{"compound": "monoclinic SnW₂S₅Te", "space_group": "Cm", "system": "two-dimensional structure, 1-layer slab", "method": "HISS", "theoretical energy gap [eV]": 1.04}
{"compound": "TiWMoAl", "space_group": "F-43m", "method": "DFT (LDA)", "DOS within ~0.2 eV of EF [states/eV per atom]": 1.132, "average vF [10⁵ m/s]": 2.469}
{"compound": "monoclinic CoGeO₃(001) surface", "space_group": "C2/c", "system": "thickness t = 4.9 Å", "method": "DFT (PBEsol)", "magnetic moment [μB per atom]": 0.60}
{"compound": "Tl3BO3", "space_group": "P63/m", "method": "DFT (r2SCAN)", "lattice parameter a [Å]": 9.319, "c lattice constant [Å]": 3.732, "experiment": "a = 9.275, c = 3.775 Å (diffraction)"}
{"compound": "Cd3Zn4Se7", "space_group": "R3", "method": "mBEEF", "theoretical largest gap near EF [eV]": 1.596, "theoretical gap between the highest occupied and lowest unoccupied levels [eV]": 1.596}
{"compound": "monoclinic Al₄Cu₂Ti₃(001) surface", "space_group": "C2/m", "system": "thickness t = 20.3 Å", "method": "optB88-vdW", "remark": "doubtful: it includes the strain energy of another functional's geometry", "γ_surf [J m-2]": 1.69}
{"compound": "RuB", "space_group": "I41md", "system": "(110) surface, 7.0 Å film", "method": "WC", "remark": "doubtful: it includes the strain energy of another functional's geometry", "γ_surf [J m-2]": 3.02}
{"compound": "NaInGe", "space_group": "F-43m", "system": "neutral In vacancy, 24-atom cell, from the pure elements", "method": "DFT (r2SCAN)", "defect formation energy [eV]": 2.42}
{"compound": "SnGe5C2", "space_group": "Pmm2", "method": "hybrid DFT (HSE06)", "theoretical energy gap [eV]": 0.00}
{"compound": "CdHgZnSe3", "space_group": "P3m1", "system": "neutral Se-on-Hg antisite (site 1 of 2), 36-atom cell, from the pure elements", "method": "hybrid DFT (HSE06)", "remark": "doubtful: it includes the strain energy of another functional's geometry", "defect formation energy [eV]": 2.07}
{"compound": "monoclinic CrMgP₂O₇", "space_group": "C2", "system": "neutral oxygen vacancy (site 4 of 4), 33-atom simulation cell", "method": "DFT (r2SCAN)", "total magnetization of the cell [Bohr magnetons]": 12, "maximum local spin moment [Bohr magnetons]": 3.359}
{"compound": "tetragonal AgScRb₂F₆", "space_group": "I4/mmm", "system": "chlorine at the fluorine position, 1-in-18 replacement", "method": "SevenNet-l3i5 (machine-learned potential)", "ΔE_sub [eV]": 2.21}